Benchmark for gamma-brass Ag5Cd8

### Band gap
| source | value | notes |
|---|---|---|
| experiment | 0 eV | metallic, no gap |
| r2SCAN | 0.00 eV | calculated |
| r2SCAN+rVV10 | 0.00 eV | calculated |

### Volume
| source | value | notes |
|---|---|---|
| experiment | 19.00 Å³/atom | diffraction |
| r2SCAN | 19.32 Å³/atom | calculated |
| r2SCAN+rVV10 | 18.9 Å³/atom | calculated |

### Formation energy
| source | value | notes |
|---|---|---|
| experiment | -76.1 kJ/mol, or -0.0607 eV/atom | formation enthalpy, 298 K |
| r2SCAN | -0.064 eV/atom | calculated |
| r2SCAN+rVV10 | -0.072 eV/atom | calculated |